crystal & space group & system & functional & remark & result & measured \\
\hline
PbO2 & Pnnm & - & HSE & - & volume 13.9 Å³/atom & PbO2 (P42/mnm): volume = 13.88 Å³/atom (diffraction) \\
Au2 Ba1 La1 Sn2 & P$\bar{3}$m1, #164 & +1.5% [0001] uniaxial strain & r²SCAN & - & DOS within ~0.2 eV of E$_F$ 0.661 states/eV per atom; strain energy 0.976 meV per atom; applied uniaxial stress (σ > 0 for tension) 0.479 GPa & - \\
Ca3 Ga1 O1 & Pm$\bar{3}$m, #221 & - & HSE & - & volume 22.0 Å³/atom & - \\
Ge2 Ir1 Ru1 & Pmc2$_1$, #26 & - & SevenNet-l3i5 (machine-learned potential) & - & volume 15.4 Å³/atom & - \\
BaTiAs2 & P63/mmc & - & HSE & - & C$_{33}$ 132.3 GPa; C$_{44}$ 53.08 GPa; VRH Poisson's ratio 0.260; longitudinal sound speed in the polycrystalline material 4.564 km s⁻¹; polycrystalline shear wave velocity 2.598 km s⁻¹; Debye temperature derived from elastic moduli 296.5 K & - \\
N1 Nb1 O2 Sr1 & I4cm, #108 & - & DD-RSH-CAM & - & calculated energy band gap 3.60 eV & N1 Nb1 O2 Sr1 (alloy, I4/mcm): band gap = 1.9 eV (optical absorption edge) \\
Ca2 O3 Sr1 & P$\bar{3}$m1, #164 & - & MACE-MPA-0+D3(BJ) (machine-learned potential) & - & Voigt–Reuss–Hill shear modulus 72.70 GPa; Hill-averaged Young's modulus 177.6 GPa; C$_{11}$ 202.9 GPa; C$_{12}$ 60.18 GPa; C$_{13}$ 58.22 GPa; C$_{33}$ 197.5 GPa & - \\
Cd1 Hg2 S4 Zn1 & Cm, #8 & - & GGA-PBEsol & - & bulk modulus B$_0$ 64 GPa & - \\
K2HgBr3Cl & Cm & - & LDA & doubtful: it relaxed to a cell whose proportions differ from the given one's by over 8% & average electron effective mass 0.31 m0 & - \\
bismuth ferrite (BiFeO$_3$) & Pm, #6 & - & r2SCAN+SOC & not the ground state & net magnetization 1.00 μB/atom & BiFeO3 (perovskite): saturation moment per atom = 0.01 μB (in a saturating field, 5 K, weak ferromagnetism of canted antiferromagnet, epitaxial film, SQUID magnetometry) \\
Zr2CAs & R3m & - & rVV10 & - & volume 16.9 Å³/atom & - \\
Bi2 Mg1 O6 & C2/m, #12 & - & RPA@r2SCAN & - & ΔH$_f$ -1.21 eV per atom & - \\
Mo1 Nb1 S2 Se2 & P$\bar{6}$m2, #187 & - & GGA-PBEsol & doubtful: it includes the strain energy of another functional's geometry & ΔH$_f$ -0.91 eV per atom & - \\
AlBN2 & R3m & at 4.5 GPa & HSE06+BSE & - & n$_{BSE}$(589 nm) 2.257 & - \\
palladium (Pd) & - & - & BEEF-vdW & - & volume 15.8 Å³/atom & volume = 14.71 Å³/atom (diffraction) \\
In6Se3S & Pm & - & r²SCAN & - & volume 26.5 Å³/atom & - \\
Ir2CdAl & P4/mmm & - & GGA-PBEsol & - & C$_{13}$ 182.4 GPa; C$_{33}$ 244.4 GPa; C$_{44}$ 120.3 GPa; VRH Poisson's ratio 0.321; longitudinal sound speed in the polycrystalline material 4.686 km s⁻¹; polycrystalline shear wave velocity 2.405 km s⁻¹ & - \\
hafnium digermanide (HfGe$_2$) & P6$_2$22, #180 & fixed TaGe$_2$ cell & r2SCAN+SOC & - & calculated energy band gap 0.00 eV & unstrained HfGe2 (Cmcm): band gap = 0 eV (a metal, no gap) \\
alpha-silicon nitride & - & - & HSEsol & - & calculated E$_g$ (direct) 6.098 eV & optical gap = 5.6 eV (powder, diffuse reflectance edge) \\
Mo2 Si4 Ta1 Ti1 & Pm, #6 & - & r²SCAN & - & ΔH$_f$ -0.44 eV per atom & - \\
Cl4 Hg1 Ti2 & C2/m, #12 & - & PET-OMAD-S+D3(BJ) (machine-learned potential) & without LO-TO splitting & highest phonon wavenumber at q = 0 (without LO–TO splitting) 392 cm⁻¹ & - \\
Ca2CdWO6 & R3 & - & SCAN+rVV10 & - & average electron effective mass 1.26 m0 & - \\
Ge1 Sc2 Te4 & R3m, #160 & - & rVV10 & - & DOS within ~0.2 eV of E$_F$ 0.217 states/eV per atom & - \\
Al2 Nb2 V1 W1 & C2/m, #12 & - & HSE & - & calculated energy band gap 0.00 eV & - \\